DFT results

[PBE] Al4 B1 N6 Sc1 [P3m1]: electron effective mass m* = 1.37 m_e
[PBEsol] PtBi2 [P31m], -3% biaxial strain in the (0001) plane: cell volume per atom = 25.0 Å³ per atom [measured: unstrained PtBi2 (Pa-3): volume = 25.08 Å³/atom (diffraction)]
[PBEsol] Ca1 Fe1 Mn1 P2 [I4̄m2]: mass density = 4.970 g cm⁻³, ⟨d_NN⟩ = 2.367 Å, lattice parameter a = 3.836 Å, lattice parameter c = 9.664 Å, mean bond length between the Fe site and its 4 nearest neighbours = 2.203 Å
[vdW-DF-cx] Sn4SSe3 [Pm]: electron effective mass m* = 0.15 m_e
[PBEsol] Au1 Cl6 Cs2 Ga1 [Fm3̄m]: heat of formation = -1.32 eV/atom
[LDA] Ga3Al3PSb5 [P3m1]: heat of formation = -0.16 eV/atom
[PBEsol] B1 N2 Sb1 [P3m1]: cell volume per atom = 10.6 Å³ per atom
[SevenNet-0 (machine-learned potential)] cubic caesium lead chloride, (001)-plane biaxial strain: -1.6% (remark: without LO-TO splitting): highest optical phonon frequency at Γ = 131 cm-1
[GFN1-xTB (tight binding)] Mo1 S1 Se1, 2D slab, -1.5% equibiaxial in-plane strain (remark: without LO-TO splitting): highest optical phonon frequency at Γ = 381 cm-1
[r²SCAN] C1 Mo1 Nb1 Si1 [P3m1], ordered P3m1 structure with 14% unlike-atom pairs: lattice parameter a = 2.999 Å, lattice parameter c = 6.780 Å, mass density = 7.198 g cm⁻³, ⟨d_NN⟩ = 2.305 Å
[PBE] Al2 Co1 Ir1 [P4/mmm], +2.4% uniaxial deformation along [100], cell otherwise fixed: density of states N(E) averaged over approximately E_F ± 0.2 eV = 0.277 states/eV per atom, average v_F = 4.554 10⁵ m/s, spin polarization near E_F = 24.76 %, maximum atom-resolved spin moment = 0.335 Bohr magnetons
[PBE] zircon-type lutetium vanadate [I4₁/amd], +4.5% axial strain in the [001] direction: lattice parameter a = 7.000 Å, lattice parameter c = 6.538 Å, mass density = 6.011 g cm⁻³, ⟨d_NN⟩ = 1.812 Å, shortest center-to-vertex distance in the O coordination polyhedron = 1.726 Å, d_max from O to its first coordination shell = 1.726 Å [measured: unstrained LuVO4 (zircon type, I41/amd): a = 7.024, c = 6.232 Å, density = 6.23 g/cm³]